Simulation summary

When cubic ReSi [P213, no. 198] is calculated with DFT-r2SCAN, the mean atomic volume is 13.6 Å^3/atom. Experiment gives ReSi (P213) a volume of 13.61 Å³/atom (diffraction).
We ran VASP (r²SCAN) on zinc-doped GaP (doping level 1×10¹⁷/cm³, strain +0.19%) (remark: the next with an even envelope) and found that its energy splitting to the next level is 10.4 meV.
When tetragonal Cu2Be2Te3 [I-4m2, no. 119] is calculated with HSE06+D3, the ΔEf is -0.19 eV/atom.
When Pt2Ag [Fd-3m] is calculated with DFT-PBE, the mean atomic volume is 17.5 Å^3/atom.